Within HSE06 hybrid DFT, HfNbTi2O8 [Cmm2] is found to have a theoretical band gap of 0.0 eV. A (010) slab of monoclinic ZnHg$_2$SSe$_2$ [Cm] (d$_{slab}$ = 4.2 Å) was studied in GGA-PBEsol, where its theoretical band gap equals 1.6 eV. When bulk RuSi (P213) is measured, the band gap is 0.26 eV (electrical transport). A (110) slab of CsCl-type ruthenium monosilicide (d$_{slab}$ = 8.3 Å) was studied in GGA-PBE, where its theoretical band gap equals 0.0 eV. Within optB88-vdW, a (010) slab of monoclinic ordered Al$_{0.5}$Ga$_{0.5}$As [Cm] (d$_{slab}$ = 11.9 Å) is found to have a theoretical band gap of 1.5 eV. Experimentally, GaSe (P63mc) has a band gap of 3.5 eV (film, 1 layer, 77 K, scanning tunnelling spectroscopy). Within HSE06@PBE, a freestanding sheet of 4H-gallium(II) selenide (3-layer stack) is found to have a theoretical band gap of 1.9 eV. In experiments on SiC (F-43m), the band gap is 2.42 eV (2 K). 3C-silicon carbide was studied in HSE06@PBE, where its theoretical band gap equals 2.3 eV. In experiments on bulk AlP (F-43m), the band gap is 2.45 eV (300 K, indirect absorption edge). Within HSE06@PBE, a (11$\bar{2}$0) slab of 2H-aluminium phosphide (d$_{slab}$ = 3.9 Å) is found to have a theoretical band gap of 3.0 eV. A sheet of MnPtS4 was studied in WC, where its theoretical band gap equals 0.6 eV. Measurements on bulk SiO2 (amorphous, fused silica) find a band gap of 9.0 eV (298 K). A (001) slab of alpha-cristobalite silicon dioxide (d$_{slab}$ = 5.3 Å) was studied in HSE06@PBE, where its theoretical band gap equals 5.3 eV. Within HSE03, monoclinic PbGeBr$_2$I$_2$ [P2/m] is found to have a theoretical band gap of 2.4 eV. Within HSE06@PBE, KNaTe [Pnma] is found to have a theoretical band gap of 2.8 eV. HfZrO4 [I41/a] was studied in HSE06 hybrid DFT, where its theoretical band gap equals 5.9 eV. In the lab, WS2 (2H monolayer, P63/mmc) shows an optical gap of 2.02 eV (monolayer, 300 K, photoluminescence). Within HSE06@PBE, a freestanding sheet of tungstenite (tungsten disulphide) [P6$_3$/mmc] (3-layer stack) is found to have a theoretical band gap of 1.7 eV. Within AM05, C11b PdTi$_2$ is found to have a theoretical band gap of 0.0 eV. ZnHg3S4 [P-43m] was studied in GGA-PBEsol, where its theoretical band gap equals 0.0 eV. A (100) slab of orthorhombic IrTaSi$_2$ [Pmn2$_1$] (d$_{slab}$ = 8.3 Å) was studied in GGA-PBEsol, where its theoretical band gap equals 0.0 eV. Within r²SCAN+D4, a (110) slab of CsCl-type AuMg (d$_{slab}$ = 18.7 Å) is found to have a theoretical band gap of 0.0 eV. Within r2SCAN meta-GGA, rhombohedral ordered Mg$_{0.5}$Hg$_{0.5}$Se$_{0.5}$Te$_{0.5}$ [R3m] (remark: doubtful: so small a gap may close between the k-points) is found to have a theoretical band gap of 0.1 eV. Hf2PtNiSn2 [R3m] was studied in PW91, where its theoretical band gap equals 0.6 eV. Within HSEsol, trigonal ordered Al$_{0.75}$Ga$_{0.25}$Te$_{0.5}$Se$_{0.25}$S$_{0.25}$ [P3m1] is found to have a theoretical band gap of 1.3 eV. Within WC, the (11-20) surface of BiSb [R3m] (4.4 Å film) is found to have a theoretical band gap of 0.0 eV. Within GGA-PBEsol, trigonal Cu$_4$Ru$_4$Zr$_2$YTb [P3m1] is found to have a theoretical band gap of 0.0 eV. A freestanding sheet of monoclinic BiSbS$_3$ [Cm] (1-layer slab) was studied in HSE06@PBE, where its theoretical band gap equals 1.8 eV. Within GGA-PBEsol, a freestanding sheet of BiSb$_3$Se$_6$ is found to have a theoretical band gap of 0.5 eV. A freestanding sheet of rhombohedral GST124 (GeSb$_2$Te$_4$) [R3m] (1-layer slab) was studied in HSE06 hybrid DFT, where its theoretical band gap equals 0.7 eV. Within RPBE, NbMnP [Pnma] is found to have a theoretical band gap of 0.0 eV. Cd3TeS2 [Cmc21] was studied in PBE0@PBE, where its theoretical band gap equals 2.6 eV. Experimentally, In2O3 (R-3c) has a band gap of 3.0 eV (corundum type, approximate). corundum-type indium sesquioxide [R$\bar{3}$c] was studied in HSE06@PBE, where its theoretical band gap equals 2.6 eV. Within GGA-PBE, a freestanding sheet of Sn$_3$H (Cl-terminated in place of the outermost H) is found to have a theoretical band gap of 0.0 eV. rhombohedral ordered Zn$_{0.5}$Cd$_{0.5}$Ge$_{0.5}$Si$_{0.5}$O$_3$ [R3] was studied in rSCAN, where its theoretical band gap equals 3.1 eV. When LaSO (Cmce) is measured, the optical gap is 2.56 eV (the onset of absorption within the sulphur pairs, at an unstated temperature, by diffuse reflectance, on a powder). Within PBE0@PBE, a (110) slab of orthorhombic LaSO [Cmce] (d$_{slab}$ = 10.9 Å) is found to have a theoretical band gap of 3.6 eV. Within GGA-PBEsol, a (100) slab of monoclinic Ti$_3$Mg$_2$O$_8$ [C2/m] (d$_{slab}$ = 4.9 Å) is found to have a theoretical band gap of 2.8 eV.